Within HSE06@PBE, hexagonal HCdSeCl in P6_3mc is found to have a computed direct gap Eg,dir of 2.627 eV. Within PBEsol, HfOsSi in P-62m is found to have a mean atomic volume of 15.4 A^3/atom. rhombohedral ordered Sc0.5In0.5N in R-3m (-0.8% biaxial strain parallel to (0001)) was studied in PBEsol, where its cell length a equals 3.223 Å, its unit-cell edge length c equals 15.62 Å, its theoretical density equals 6.659 g/cm^3, its ⟨dNN⟩ equals 2.252 Å, its shortest In–X distance (X in the first shell) equals 2.311 Å and its longest In bond length in the first coordination shell equals 2.311 Å. hexagonal Ca3Ag3PSb2 in P-6 was studied in PET-OMat-S (machine-learned potential), where its Voigt–Reuss–Hill shear modulus equals 29.44 GPa, its polycrystalline Young's modulus (Hill) equals 74.65 GPa, its elastic constant C11 equals 87.34 GPa, its elastic constant C12 equals 29.12 GPa, its elastic constant C13 equals 39.42 GPa and its elastic constant C33 equals 93.18 GPa. Within LDA, MnCu3 in Cmmm (remark: not the ground state) is found to have a computed energy band gap of 0.00 eV. Li3AuF4 in I4/mmm was studied in PBE, where its mean atomic volume equals 11.8 A^3/atom. Within PBEsol, LuYIn4Ga2 in Pmm2 (+2% biaxial strain in the (001) plane) is found to have a mean atomic volume of 22.2 A^3/atom. orthorhombic ordered Hf0.25Zr0.75O2 in Pmm2 (uniaxial ε_[010] = -2.4%, ε⊥ = 0) was studied in MACE-MPA-0 (machine-learned potential), where its E_strained − E_unstrained equals 7.127 meV per atom and its tension-positive uniaxial stress equals -8.397 GPa. rhombohedral ordered InGa0.5Al0.5O3 in R3 (-3% strain applied along the [11-20] axis) was studied in HSE06@PBE, where its computed energy band gap equals 3.81 eV. Within HSE06@PBE, monoclinic HfSSe in C2/m is found to have a computed energy band gap of 1.40 eV. orthorhombic Ta2O5 in Cmmm was studied in mBJ, where its computed direct gap Eg,dir equals 4.100 eV. Experiment gives Ta2O5 (Amm2) a band gap of 4.0 eV (powder, diffuse reflectance). Within PBE, cubic double perovskite Sr2NiMoO6 (P = 4.5 GPa) (remark: doubtful) is found to have an electron effective mass m* of 0.59 mₑ.